DFT results

Formula; Symmetry; System; expt.; Method; Remark; Result
SnGeO4; P21/c; -; -; rigid-ion Morse (force field); -; mean atomic volume 10.6 Å3/atom
strontium zirconium ruthenium oxide (Sr2ZrRuO6); C2/m, monoclinic; uniaxially strained by -2.4% along [001]; -; PBE; -; net magnetization 0.20 μB/atom
calcium niobium oxide (CaNb2O6); P4_2/mnm, tetragonal; -; -; r2SCAN; doubtful; electron band mass 2.20 mₑ
sodium tin oxide (NaSnO3); P4mm, tetragonal; -; -; PBEsol; -; heat of formation -1.21 eV/atom
hafnium zirconium niobium oxide (HfZrNb2O8); Pm, monoclinic; uniaxially strained by -0.75% along [001]; -; PBEsol; doubtful; electronic density of states near the Fermi level (within about 0.4 eV) 0.424 states/eV per atom
sodium indium chloride (NaInCl4); P3m1, trigonal; -; -; GW (G0W0@PBE); -; computed Eg 1.10 eV
hafnium tin selenide (Hf2SnSe6); Immm, orthorhombic; 1 GPa; -; PBE; -; "a-axis length 4.859 angstrom; unit cell dimension b 6.782 angstrom; c-axis lattice parameter 13.22 angstrom; mass per unit volume 7.237 g cm⁻³; mean nearest-neighbor separation 2.783 angstrom; shortest Se–neighbor distance in the first coordination shell 2.710 angstrom"
rock-salt PbTe; -; ε_biax = +0.5% in the (001) plane; unstrained PbTe (NaCl type, Fm-3m): band gap 0.29 eV (at L); GW (G0W0@PBEsol); -; computed Eg 1.07 eV
Hg2Au2O5; P-3m1; -; -; PBE+D3(BJ); -; mean atomic volume 13.5 Å3/atom
strontium lead titanium oxide (SrPbTi2O6); P4/mmm, tetragonal; -; -; PW91; -; mean atomic volume 12.4 Å3/atom
Cs2Sn4Cl5Br5; Cm, monoclinic; uniaxially strained by +1.2% along [100]; -; PBE; -; "longest Cs–X distance (X = first-shell neighbor) 3.947 angstrom; mean transverse strain ε_trans -0.184 %"
hexagonal MoTe2; -; ε_biax = +1% in the (0001) plane; MoTe2 (P63/mmc): smallest direct gap 1.06 eV (roughly, as the A exciton's energy, at an unstated temperature, by spectroscopic ellipsometry, on exfoliated multilayer flakes); r2SCAN+rVV10; -; computed Eg (direct) 1.034 eV